1. Be2HfF8 (P-4n2): r2SCAN volume 12.2 Å³ per atom
2. Mn3Fe3Co2Ni4 (P4mm): r2SCAN volume 11.9 Å³ per atom
3. Al28Ti3O45 (P321): r2SCAN volume 8.6 Å³ per atom
4. Hf4Zr2O11 (P-1): r2SCAN volume 12.3 Å³ per atom
5. BaC6 (P63/mmc): r2SCAN volume 12.2 Å³ per atom
6. Ba2Mn3Sb2O2 (I4/mmm): r2SCAN volume 22.0 Å³ per atom
7. BiMgZnInO6 (R3): r2SCAN volume 11.8 Å³ per atom
8. V2SiO4 (Fd-3m): r2SCAN volume 9.9 Å³ per atom
9. V3CAs (Cmcm): r2SCAN volume 12.0 Å³ per atom [experiment: volume 12.21 Å³/atom (diffraction)]
10. Tl2Cu2ZrTiTe6 (C2/m): r2SCAN volume 28.0 Å³ per atom
11. Y2InAs2 (P4/nmm): r2SCAN volume 24.6 Å³ per atom
12. LiC9 (P6/mmm): r2SCAN volume 8.7 Å³ per atom
13. YBiHf2O8 (P2): r2SCAN volume 13.0 Å³ per atom
14. ScZrTiOs3 (P3m1): r2SCAN volume 16.1 Å³ per atom
15. V3P (I-4): r2SCAN volume 12.7 Å³ per atom
16. HfNF (Imma): r2SCAN volume 15.1 Å³ per atom
17. Ti2WCo (P4/mmm): r2SCAN volume 14.6 Å³ per atom
18. ThPa3Hf2Si2N4 (I-4m2): r2SCAN volume 16.0 Å³ per atom
19. Pt4InSn (Pmc21): r2SCAN volume 16.9 Å³ per atom
20. Zn2Mn3Cr3VSbS8 (P31m): r2SCAN volume 17.3 Å³ per atom
21. Ti6SnC3 (P63/mmc): r2SCAN volume 13.9 Å³ per atom
22. TiNbB2 (Amm2): r2SCAN volume 11.0 Å³ per atom
23. ScNi6In6 (P6/mmm): r2SCAN volume 16.0 Å³ per atom
24. La3Zn2Al3 (Cmcm): r2SCAN volume 24.6 Å³ per atom
25. Ca4Bi2O9 (P63/m): r2SCAN volume 16.0 Å³ per atom
26. Ta6C2N (P-31m): r2SCAN volume 13.6 Å³ per atom
27. PrIr4Ga (P-6m2): r2SCAN volume 17.6 Å³ per atom
28. TaReOsAl (F-43m): r2SCAN volume 15.1 Å³ per atom
29. In3GaN4 (I-42m): r2SCAN volume 14.4 Å³ per atom
30. BeB12N2 (R-3m): r2SCAN+rVV10 volume 7.2 Å³ per atom
31. Sc5Hf6B10C6 (P-3m1): r2SCAN+rVV10 volume 11.1 Å³ per atom
32. BiMg2InO6 (R3): r2SCAN volume 11.8 Å³ per atom